How well do first-principles methods describe beta-Ti6Sn5?

Volume: calculated: LDA 18.19 Å³/atom; r2SCAN+rVV10 19.07 Å³/atom; PBEsol 18.75 Å³/atom; r2SCAN 19.26 Å³/atom | measured: 19.04 Å³/atom (diffraction); 19.16 Å³/atom (diffraction)
Band gap: calculated: PBEsol 0.00 eV; LDA 0.00 eV; r2SCAN 0.00 eV; r2SCAN+rVV10 0.00 eV | measured: 0 eV (a metal, no gap)